Calculated properties

MgO in I4/mmm, P substituting for O, under +0.8% of biaxial strain in the (001) plane, 1 in 27 by MACE-MPA-0+D3(BJ) (machine-learned potential) -> substitutional energy 8.6 eV
Al3As2P in I-4m2 by r2SCAN meta-GGA (remark: doubtful) -> electron band mass 0.32 m_0
Ge2Si in Imma, neutral Li interstitial, 30-atom cell by GFN1-xTB (tight binding) -> computed energy separation between the highest filled and lowest empty states 0.000 eV
CoSi2 in P-3m1, no. 164 by DFT-LDA -> atomic volume 12 Å³/atom; vs experiment: CoSi2 (Fm-3m): volume = 12.87 Å³/atom (diffraction)
CrSBr in Pmmn, no. 59, two-dimensional structure, 1-layer slab by DFT-LDA -> maximum local spin moment 3.203 Bohr magnetons
PtPdS2, (100)-oriented slab, ~9 Å thick ({101} of the parent tetragonal lattice) by DFT-LDA -> electron affinity 5.6 eV
Ga2NAs in P3m1 by DFT (PBEsol) -> unit-cell edge length a 3.585 Å, cell parameter along the c axis 11.91 Å
Sn2GeSi5 in R3m, no. 160 by r2SCAN meta-GGA -> density of states within about 0.4 eV of the Fermi energy 0.042 states/eV per atom